First-principles data

## intermetallic MoMn in #166
PBE results
remark: not the ground state
density of states within about 0.2 eV of the Fermi level: 1.225 states/eV per atom
mean Fermi velocity: 3.926 10⁵ m/s
spin polarisation near the Fermi level: 5.08 %
largest spin moment on one atom: 1.852 μB

## SnGe9 (tin germanide) in #44
PBE+D3 results
shear modulus (Hill average): 40.17 GPa
Young's modulus (Hill average): 96.54 GPa

## Re3MoO12 (rhenium molybdenum oxide) in #123
MS2 results
remark: doubtful: it includes the strain energy of another functional's geometry
formation energy: -1.69 eV/atom

## YScAl2N4 in Pmm2
PET-OMAD-S (machine-learned potential) results
formation energy: -1.50 eV/atom

## YSi2NbO8 in #82, -0.75% (100) biaxial strain
PBEsol results
calculated band gap: 2.74 eV

## Mo2S3 (molybdenum sulfide) in #11, +1.2% (100) biaxial strain
PBE results
density of states within about 0.2 eV of the Fermi level: 0.461 states/eV per atom
energy relative to the unstrained cell: 2.692 meV/atom
mean in-plane stress, positive in tension: 2.288 GPa

## β-SiC
rSCAN results
remark: doubtful: it includes the strain energy of another functional's geometry
formation energy: -0.36 eV/atom
expt.: formation enthalpy -0.325 eV/atom (3C, 298 K)

## MnFe in P4/mmm
LDA results
remark: doubtful
volume: 9.9 Å³/atom

## BiVBr6 (bismuth vanadium bromide), free-standing 2D crystal, uniaxial strain ε_xx = +3%, x ∥ shortest lattice vector
HSE06 results
ionization energy: 7.45 eV

## L11 PtCo
PBEsol results
net magnetic moment: 1.06 μB/atom
expt.: PtCo (P4/mmm): saturation moment per atom 1.2 μB (magnetization)

## intermetallic WMoCo6 in #187, +1% (0001) biaxial strain
EAM (force field) results
energy relative to the unstrained cell: 2.605 meV/atom
mean in-plane stress, positive in tension: 3.335 GPa

## Pd4Ni3Ga7 in R3
PBE results
net magnetic moment: 0.00 μB/atom

## AlIn2GaO6 (aluminum indium gallium oxide) in #187
MACE-MPA-0 (machine-learned potential) results
volume: 11.6 Å³/atom

## α-PbO in #129, -1.5% (001) biaxial strain
rev-vdW-DF2 results
strain normal to the (001) plane: 2.390 %

## InAl3As4 (indium aluminum arsenide) in #10, pressurized to 7.5 GPa
r2SCAN results
density of states within about 0.2 eV of the Fermi level: 0.197 states/eV per atom

## intermetallic AuZn3 in #221
MACE-MPA-0 (machine-learned potential) results
remark: without LO-TO splitting
highest zone-center phonon frequency: 147 cm-1

## Ba3SrTaNbS9 in #156
PBEsol results
hole mass (harmonic mean over directions): 0.698 m_e

## intermetallic FeCoPdNi in #47
PBE results
volume: 12.3 Å³/atom

## Ti4InAlP2 (titanium indium aluminum phosphide) in #187
MACE-MPA-0 (machine-learned potential) results
bulk modulus: 114 GPa

## cuprostibite (Cu2Sb), -1.5% [110] uniaxial strain
AM05 results
density of states within about 0.2 eV of the Fermi level: 0.283 states/eV per atom
energy relative to the unstrained cell: 1.183 meV/atom
uniaxial stress, positive in tension: -1.584 GPa

## half-Heusler LiMgBi
LDA results
volume: 24.7 Å³/atom

## intermetallic IrCo3 in #221, fixed TaCo3 cell
PW91 results
density of states within about 0.2 eV of the Fermi level: 1.584 states/eV per atom
spin polarisation near the Fermi level: -13.08 %
largest spin moment on one atom: 1.362 μB

## InGaAs2 (indium gallium arsenide) in #8
PBEsol results
formation energy: -0.22 eV/atom

## GeSi4C4Sn in #44, -2% (001) biaxial strain
PBE results
longest distance from C to its first shell of neighbours: 1.955 Å
strain normal to the (001) plane: 1.367 %

## Bi3SbSe6, sheet
LDA results
lattice constant a: 4.041 Å
lattice constant b: 7.011 Å
mean distance to the nearest neighbour: 2.822 Å
height between the outermost atoms: 6.923 Å

## FeNiH4 (iron nickel hydride) in #65
r2SCAN results
formation energy: 0.13 eV/atom

## GaAl3P3As in #25
r2SCAN results
remark: doubtful: it includes the strain energy of another functional's geometry
formation energy: -0.65 eV/atom

## Bi2Te2Se in #166, -4.5% (0001) biaxial strain
LDA results
lowest optical phonon at the zone centre (negative if imaginary): 43.32 cm⁻¹

## intermetallic Nb7Ni6 in #166
PBEsol results
calculated band gap: 0.00 eV

## WMoO6 (tungsten molybdenum oxide) in #12
HSE06@PBE results
calculated band gap: 1.92 eV

## TlSbS2 in #166
PET-OMat-S (machine-learned potential) results
lowest optical phonon at the zone centre (negative if imaginary): 31.96 cm⁻¹

## HfTi3O8 in P2, +2% biaxial strain in the (001) plane
r2SCAN results
remark: doubtful
mean electron effective mass: 3.35 m_e